First-principles data

NbP (I41md), +1% biaxial strain in the (001) plane | GGA-PBEsol | cell parameter a 3.354 Å | c-axis length 11.20 Å | mass density 6.534 g/cm³ | mean NN distance 2.526 Å | shortest center-to-vertex distance in the Nb coordination polyhedron 2.526 Å | d_max from Nb to its first coordination shell 2.540 Å [measured: unstrained NbP (NbAs type, I41md): a = 3.33, c = 11.38 Å; unstrained NbP (tetragonal, I41md): density = 6.5 g/cm³ (298 K)]
CSi3 (No. 156), +3.6% shear strain between [0001] and [1-100] | GGA-PBEsol | mean NN distance 2.018 Å | shortest center-to-vertex distance in the C coordination polyhedron 1.913 Å | d_max from C to its first coordination shell 2.020 Å
WTaGeSi3 (P4mm) | GGA-PBE | DOS(EF) 0.221 states/eV per atom
Al2Ga2SiO8 (No. 8), +0.75% biaxial strain in the (001) plane | r2SCAN meta-GGA | atomic volume 10.1 A^3/atom
WC-type MoP, +1% biaxial strain in the (10-10) plane | r2SCAN meta-GGA (remark: without LO-TO splitting) | highest optical phonon frequency at Γ 400 cm-1 [measured: unstrained MoP (P-6m2): highest zone-centre phonon = 409 cm⁻¹ (single crystal, Raman at room temperature)]
CoPdCuIn (F-43m) | r2SCAN meta-GGA | N(E) within ~0.2 eV of EF 0.469 states/eV per atom | average vF 7.413 10⁵ m/s | spin polarization ratio near the Fermi energy -36.31 % | largest local magnetic moment (spin contribution) 1.822 Bohr magnetons
ordered Ge0.25Si0.75O2 (No. 65), +1.12% shear strain between [010] and [001] | HSE06@PBE | theoretical bandgap 5.93 eV
CdHgPtGd (No. 216), +2.4% uniaxial strain along [111] | SevenNet-l3i5 (machine-learned potential) | atomic volume 22.3 A^3/atom
Co2NiGe2 (No. 156) | LAK | theoretical bandgap 0.00 eV
Cu2NiCo (No. 25), +2% uniaxial strain along [100], other dimensions held | GGA-PBE (remark: doubtful) | applied uniaxial stress (σ > 0 for tension) 5.140 GPa
SnPbBr2I2 (No. 6), +2.4% biaxial strain in the (001) plane, other dimensions held | rev-vdW-DF2 | me* 0.44 m_e
In2GeSiO7 (No. 8) | SevenNet-l3i5 (machine-learned potential) | softest optical mode frequency at q = 0 (negative if unstable) 96.14 cm-1
InScO2 (P63/mmc) | GGA-PBEsol | mass density 5.618 g/cm³ | mean NN distance 2.138 Å | cell parameter a 3.146 Å | c-axis length 13.23 Å | ⟨d⟩ from the Sc site to its 6 NNs 2.101 Å
GeSiO4 (P1), P1 order with 25% unlike pairs | SevenNet-l3i5 (machine-learned potential) (remark: doubtful: the cells may differ in a second way, such as a distortion that only some of them made, so their differences needn't come from the stated change) | configurational energy relative to the ordered C2 structure containing 75% unlike pairs -16.96 meV/atom
WGeO4 (No. 52), +1% biaxial strain in the (010) plane | GGA-PBE | atomic volume 13.9 A^3/atom
rutile-type ZrO2, -1.5% biaxial strain in the (001) plane | rigid-ion Morse (force field) | ΔE vs. the undeformed cell 8.187 meV/atom | average in-plane normal stress (+ tensile, − compressive) -6.940 GPa